DFT results

formula; space group; system; theory; result; lab value
CaHfO2S; P4/mmm; at 6 GPa; PBE; change in volume -4.640 %; -
MgFeO3; R-3; -1% uniaxial strain along [0001]; PBEsol; "density of states within about 0.2 eV of the Fermi level 0.553 states/eV per atom; spin polarisation near the Fermi level -100 %; largest spin moment on one atom 1.581 μB; energy relative to the unstrained cell 0.615 meV/atom; uniaxial stress, positive in tension -2.085 GPa"; -
wurtzite InAs; P63mc; -; PET-OMat-S+D3(BJ) (machine-learned potential); volume 28.6 Å³ per atom; InAs (F-43m): volume = 27.79 Å³/atom (diffraction)
thorium disilicide; No. 225; -; PBEsol; "density of states within about 0.2 eV of the Fermi level 0.749 states/eV per atom; energy relative to the I41/amd structure 883.1 meV/atom"; -